DFT results

crystal & symmetry & system & theory & remark & result & measured \\
\hline
IrPt2AgO6 & R3 & - & MN12-SX & - & calculated smallest direct gap 0.956 eV & - \\
UAsSe & P4/nmm & - & HSE06 & - & volume 23 Å³/atom & volume 22.11 Å³/atom (diffraction) \\
Cd2ZnSe2Te & I-4m2 & - & GW (G0W0 from r²SCAN) & - & calculated smallest direct gap 1.654 eV & - \\
tetragonal Pb$_{2}$ZnWO$_{6}$ & I4/m, No. 87 & - & r2SCAN & - & density 9.839 g/cm³; mean distance to the nearest neighbour 2.085 Å; lattice constant a 5.615 Å; lattice constant c 8.132 Å; mean distance from the W site to its 6 nearest neighbours 1.932 Å & - \\
rhombohedral Lu6MoO12 & R-3 & - & HSE06 & - & calculated band gap 3.6 eV & - \\
Sr4SSe3 & P4/mmm & - & SCAN & - & calculated smallest direct gap 2.659 eV & - \\
tetragonal HfAu$_{4}$ & I4/m, No. 87 & - & PET-OMAD-S (machine-learned potential) & - & shear modulus (Hill average) 42.03 GPa; Young's modulus (Hill average) 116.0 GPa; elastic constant C11 193.8 GPa; elastic constant C12 139.9 GPa; elastic constant C13 147.3 GPa; elastic constant C33 193.9 GPa & - \\
rhombohedral GaAl$_{3}$BP$_{5}$ & R3m, No. 160 & biaxially strained by +1% in the (10$\bar{1}$0) plane, cell otherwise fixed & GW (G0W0 from PBEsol) & - & calculated band gap 1.7 eV & - \\
orthorhombic Sc$_{2}$GeSe & Cmcm, No. 63 & - & SOGGA11 & - & density of states within about 0.2 eV of the Fermi level 0.516 states/eV per atom & - \\
NiAg6Al & P4/mmm & - & MACE-MPA-0 (machine-learned potential) & - & elastic constant C44 45.57 GPa; Poisson's ratio (Hill average) 0.360 & - \\
tetragonal Mn$_{2}$Co$_{4}$AlGe & P4/mmm, No. 123 & +3% [001] uniaxial strain & r2SCAN & - & volume 12 Å³/atom & - \\
orthorhombic CaCu$_{4}$P$_{2}$ & Cmmm, No. 65 & - & r2SCAN & - & formation energy -0.5 eV/atom & - \\
CaNi2Sb2 & I4/mmm & on the lattice of SrNi2Sb2 & HSE06 & - & density of states within about 0.2 eV of the Fermi level 0.327 states/eV per atom & - \\
monoclinic Ca$_{2}$BiTaO$_{6}$ & C2/m, No. 12 & - & MACE-MPA-0+D3(BJ) (machine-learned potential) & - & formation energy -2.8 eV/atom & - \\
tetragonal Zn$_{3}$FeS$_{4}$ & I$\bar{4}$2m, No. 121 & - & PBEsol & - & density 4.153 g/cm³; mean distance to the nearest neighbour 2.296 Å; lattice constant a 5.342 Å; lattice constant c 10.65 Å; mean distance from the Zn site to its 4 nearest neighbours 2.322 Å & - \\
CsK5P2 & P3m1 & - & r2SCAN & - & formation energy -0.3 eV/atom & - \\
tetragonal Hg$_{2}$Zn$_{3}$Te$_{5}$ & I$\bar{4}$m2, No. 119 & +3% equibiaxial strain in (001) & PBEsol & - & calculated smallest direct gap 0.147 eV & - \\
tetragonal CuCd$_{2}$ScTe$_{4}$ & I$\bar{4}$2m, No. 121 & - & PBEsol & - & formation energy -0.5 eV/atom & - \\
cubic TiFe$_{2}$Ge & Fm$\bar{3}$m, No. 225 & with the lattice vectors of HfFe$_{2}$Ge & PBEsol+DMFT & - & largest lasting moment of a d shell in the paramagnet 0.131 μB; largest instantaneous moment of a d shell 1.706 μB & - \\
hexagonal Al$_{4}$SiC$_{4}$ & - & - & SevenNet-l3i5 (machine-learned potential) & - & bulk modulus 166 GPa & bulk modulus 182 GPa (powder, 295 K, energy-dispersive synchrotron X-ray diffraction to 6 GPa) \\
MoRh5 & Cmmm & - & r2SCAN & - & formation energy -0.2 eV/atom & - \\
C8H10N2Se6 & P1 & - & HSE06+D3(BJ) & doubtful & hole mass (harmonic mean over directions) 2.213 m_e & - \\
rhombohedral In$_{3}$Ga$_{5}$As$_{8}$ & R3m, No. 160 & 12% unlike-species pairs, R3m ordering & HSE06 & - & calculated smallest direct gap 0.578 eV & - \\
tetragonal Cu$_{4}$AgAl$_{5}$ & P4/mmm, No. 123 & +2.4% [110] uniaxial strain & PET-OMAD-S (machine-learned potential) & - & volume 14 Å³/atom & - \\
TaSn2PtS8 & P2/m & - & TPSS & - & density of states within about 0.4 eV of the Fermi level 0.235 states/eV per atom & - \\
monoclinic HfTiVSe$_{6}$ & Cm, No. 8 & - & r²SCAN+D3(BJ) & - & formation energy -1.2 eV/atom & - \\
C15 TaV$_{2}$ & Fd$\bar{3}$m, No. 227 & - & MS-B86bl & - & volume 15 Å³/atom & volume 15.29 Å³/atom (diffraction) \\
tetragonal LiLa$_{2}$CuO$_{2}$S$_{2}$ & P$\bar{4}$m2, No. 115 & - & vdW-DF-C09 & - & volume 17 Å³/atom & - \\
monoclinic NaAuH$_{2}$S$_{2}$ & Pm, No. 6 & with the lattice vectors of NaAgH$_{2}$S$_{2}$ & r2SCAN & - & mean distance to the nearest neighbour 1.764 Å; mean distance from the Au site to its 3 nearest neighbours 2.508 Å & - \\
orthorhombic Pt$_{5}$Cu$_{7}$ & Cmmm, No. 65 & with the lattice vectors of Ni$_{5}$Cu$_{7}$ & HSE12s & - & calculated band gap 0.0 eV & - \\
hexagonal Na$_{3}$Ba$_{3}$Sb$_{2}$Bi & P$\bar{6}$2m, No. 189 & - & PET-OMAD-S (machine-learned potential) & - & volume 35 Å³/atom & - \\
tetragonal Rh$_{5}$AgP & P4/mmm, No. 123 & - & r2SCAN & - & reflectance at 589 nm 72.04 %; refractive index at 589 nm 2.045; extinction coefficient at 589 nm 4.470; refractive index at 193 nm 1.333; extinction coefficient at 193 nm 1.494 & - \\